Computed values

When Al2SeS(001) (P2/m) is calculated with r2SCAN+rVV10, the depth of the valence band maximum below the vacuum level in semilocal DFT is 5.66 eV and the E_vac − E_CBM (semilocal DFT) is 4.15 eV.
When Tl2BeSe2(010) (Ibam) is calculated with r2SCAN+rVV10, the depth of the valence band maximum below the vacuum level in semilocal DFT is 4.15 eV and the E_vac − E_CBM (semilocal DFT) is 3.10 eV.
When BeGaAlTe4(102) (I-4) (against: TiO2) is calculated with r2SCAN+rVV10, the depth of the valence band maximum below the vacuum level in semilocal DFT is 5.49 eV and the E_vac − E_CBM (semilocal DFT) is 4.22 eV.
When CsSbO3(0001) (R-3) is calculated with r2SCAN+rVV10, the depth of the valence band maximum below the vacuum level in semilocal DFT is 3.86 eV and the E_vac − E_CBM (semilocal DFT) is 0.52 eV.
We ran r2SCAN+rVV10 on LuInI4(100) (C2/m) and found that its depth of the valence band maximum below the vacuum level in semilocal DFT is 5.37 eV and its E_vac − E_CBM (semilocal DFT) is 3.80 eV.
In the lab, the (100) surface of GeSe (Pnma) shows an ionisation energy of 5.12 eV (orthorhombic layered, (100) face, UPS). In the lab, GeSe (Pnma) shows an electron affinity of 4.27 eV (ionisation energy less the band gap). When orthorhombic GeSe(100) is calculated with r2SCAN+rVV10, the depth of the valence band maximum below the vacuum level in semilocal DFT is 4.88 eV and the E_vac − E_CBM (semilocal DFT) is 3.82 eV.
When the (110) surface of LiGaGeO4 (P4122) is calculated with r2SCAN+rVV10, the depth of the valence band maximum below the vacuum level in semilocal DFT is 6.89 eV and the E_vac − E_CBM (semilocal DFT) is 3.24 eV.
We ran r2SCAN+rVV10 on a (0001) slab of InTcO4(TeO3) (P-3) and found that its depth of the valence band maximum below the vacuum level in semilocal DFT is 5.75 eV and its E_vac − E_CBM (semilocal DFT) is 3.25 eV.